Simulation summary

GaMnV (space group I4mm, no. 107), neutral vanadium-on-gallium antisite defect, 27-atom cell, from the pure elements by PBEsol => formation energy -0.14 eV
ZrTiCo2Ge2 (space group Cm) by r²SCAN => volume 14.7 Å³ per atom
ZrSc<sub>2</sub>O(100) (space group Cmmm, no. 65), 9.5 Å film by LDA => work function 3.66 eV
Al<sub>2</sub>InZr (space group I-4m2, no. 119) by PET-MAD-S 1.6 (machine-learned potential) => bulk modulus 93 GPa
ZnTaTiC (space group R3m, no. 160) by PBEsol (remark: without LO-TO splitting) => highest zone-center phonon 694 cm⁻¹
PbGa<sub>2</sub>Br<sub>6</sub> (space group R3, no. 146), neutral lead-on-gallium antisite defect (PbGa) (site 1 of 2), 36-atom cell by LDA => net spin moment of the cell 1 μB, largest spin moment on one atom 0.442 μB
barium acetylide (space group C2/c, no. 15), cesium on the barium site (CsBa), 12.5% Cs by r²SCAN => net spin moment of the cell 1 μB, largest spin moment on one atom 0.032 μB
GaPd<sub>2</sub>Ba (space group Pmmn, no. 59) by r²SCAN+SOC => density of states within about 0.2 eV of the Fermi level 0.353 states/eV per atom
indium(III) phosphide(001) (space group P4<sub>2</sub>/mnm, no. 136), 14.6 Å film by r²SCAN+D3(BJ) => ionization energy 5.31 eV; vs experimental value: InP (F-43m): ionisation energy 5.7 eV (sum of gap and electron affinity)
Ga<sub>2</sub>PtRh<sub>3</sub> (space group P2/m, no. 10), neutral rhodium monovacancy (VRh) (12-fold site), 24-atom cell by r²SCAN => density of states within about 0.4 eV of the Fermi level 0.689 states/eV per atom
HgAgSBr (space group Pmma, no. 51) by r²SCAN => lattice constant a 9.619 Å, lattice constant b 4.675 Å, lattice constant c 9.669 Å; vs experimental value: a = 9.648, b = 4.661, c = 9.426 Å (diffraction, on the paper's own axes)
Sn<sub>7</sub>In<sub>2</sub>(10-11) (space group P-31m, no. 162), 8.5 Å film by vdW-DF-cx (remark: doubtful: it includes the strain energy of another functional's geometry) => surface energy 0.59 J/m²
SnPb<sub>2</sub>SSe<sub>2</sub>(100) (space group Imm2, no. 44), 6.3 Å film by HSE06 => calculated band gap 0.62 eV
InCe<sub>2</sub>Ge<sub>2</sub> (space group P4/mbm, no. 127), neutral indium monovacancy (VIn), 30-atom cell by PBEsol => mean outward shift of the defect site's first shell of neighbours -0.070 Å, largest shift of a host atom 0.103 Å
Ba3Sr2Sb3 (space group P63/mcm), neutral Ba-on-Sr antisite, 32-atom cell by r²SCAN => density of states within about 0.4 eV of the Fermi level 0.375 states/eV per atom
HfTi3Ni4Ga2Bi2 (space group C2) by PBEsol (remark: doubtful) => electron effective mass 0.69 electron masses